Simulation summary

compound, symmetry, system, theory, remark, result, experimental value
SrZrAs2O8, No. 12, -, SevenNet-l3i5 (machine-learned potential), -, arithmetic mean of the Voigt and Reuss shear moduli 31.76 GPa; aggregate Young's modulus Y (VRH) 79.32 GPa; Poisson's ratio (Voigt–Reuss–Hill average) 0.248; polycrystalline longitudinal sound velocity 4.878 km/s; v_t (polycrystal) 2.822 km/s; θ_D from the mean sound velocity 371.3 K, -
CoCu2Pd2, No. 156, at a pressure of 16 GPa, HISS, -, atomic volume 13.3 Å³ per atom, -
ZnScAlSe3Te, No. 1, at the lattice parameters of ZnGaAlSe3Te, HSE06, -, theoretical electronic band gap 2.25 eV, -
WMo2VC4, No. 25, -, HSE12s, -, theoretical electronic band gap 0.00 eV, -
Cs2PdF3Cl, No. 38, -, mBEEF, doubtful, directional harmonic mean hole mass ⟨1/m_h*⟩⁻¹ 3.642 m_0, -
ordered Mg0.5Cd0.5S0.5Se0.5, No. 156, at a pressure of 1.5 GPa, PBEsol, -, volumetric strain -2.553 %, -
R-Nb2O5, No. 12, uniaxially strained by -1% along [001], PBEsol, -, atomic volume 13.8 Å³ per atom, unstrained Nb2O5 (C2/m): volume 14.64 Å³/atom (diffraction)
VCo3Ga2, No. 123, -, PBEsol+SOC, -, DOS near E_F (about ±0.2 eV) 0.739 states/eV per atom, -
TiRuNiAl, No. 216, -, r2SCAN, -, bulk modulus K 202 GPa, -
ordered Cd0.25Mg0.75Te0.25S0.25Se0.5, No. 38, -, PBEsol, -, atomic volume 27.2 Å³ per atom, -
YC, No. 166, at the lattice parameters of YB, HSE06, without LO-TO splitting, highest Γ-point phonon frequency 501 1/cm, -
Nb3TiC4, No. 65, -, r2SCAN, -, room-temperature resistivity 23.0 μΩ cm, -
Y3AuZn2, No. 164, -, MACE-MPA-0 (machine-learned potential), -, bulk modulus K 64 GPa, -
ordered Sc0.6In0.2Ga0.2N, No. 44, -, PET-OMAD-S (machine-learned potential), -, bulk modulus K 198 GPa, -
BiSAt, P21/m, -, HSE06, -, atomic volume 40.0 Å³ per atom, -
TlOCl, Pmmn, -, r2SCAN+D3(BJ), -, volumetric mass density 6.737 g/cm^3; mean distance to the closest neighbouring atom 2.347 Å; lattice parameter along the a axis 3.691 Å; lattice parameter b 4.212 Å; c lattice constant 8.112 Å; average distance from the Tl site to its 4 nearest neighbors 2.280 Å, -
Cu6InSn, No. 225, -, PBEsol, -, atomic volume 13.7 Å³ per atom, -
CaScZn4, No. 216, -, AM05, doubtful: it includes the strain energy of another functional's geometry, formation energy per atom -0.30 eV/atom, -
Mn3Si4, No. 139, -, PBEsol, -, formation energy per atom -0.50 eV/atom, -
Ga3AlSb4, P3m1, -, PBEsol, -, formation energy per atom -0.11 eV/atom, -
HfTiAu2, P4mm, -2.25% biaxial strain in the (001) plane, r2SCAN, -, lattice parameter along the a axis 3.338 Å; c lattice constant 6.378 Å; volumetric mass density 14.50 g/cm^3; mean distance to the closest neighbouring atom 2.769 Å; minimum first-shell distance around Au 2.719 Å; longest Au–X distance (X = first-shell neighbor) 3.338 Å, -
Nb3Pt2, No. 139, -, r2SCAN, -, volumetric mass density 13.38 g/cm^3; mean distance to the closest neighbouring atom 2.804 Å; lattice parameter along the a axis 2.804 Å; c lattice constant 21.12 Å; average distance from the Pt site to its 12 nearest neighbors 2.840 Å, -
As4Te5, No. 11, -, MS0, doubtful: it includes the strain energy of another functional's geometry, formation energy per atom 0.09 eV/atom, -
TeO2, No. 19, -, HSE06, -, theoretical lowest direct band-gap energy E_dir 4.269 eV, "TeO2 (alpha-TeO2 (paratellurite), P41212): smallest direct gap 3.79 eV (powder, diffuse reflectance spectroscopy)"